Calculated properties

ThSiO4 [I41/amd]
functional: Boltzmann equation in the hybrid HSE06
relative coherence contribution to the lattice thermal conductivity at 300 K (BTE, HSE06): 1.92 %
max-to-min anisotropy ratio of the phonon thermal conductivity at 300 K from HSE06 BTE calculations: 1.34
lattice thermal conductivity along the least conductive direction at 300 K (BTE, HSE06): 13.97 W/(m·K)
HSE06 average phonon linewidth-to-frequency ratio at 300 K: 0.9 %
average lattice thermal conductivity at 300 K from the Boltzmann transport equation (HSE06): 15.55 W/(m·K)

beta-pyrochlore CsW2O6 (210) surface
functional: r2SCAN
γ_surf: 0.63 J/m^2

geikielite (magnesium titanate) [No. 148]
functional: optB86b-vdW
mean atomic volume: 10.3 A^3/atom
measured: volume 10.26 Å³/atom (diffraction)

AcAlO3 [No. 221]
functional: r2SCAN
mean atomic volume: 11.5 A^3/atom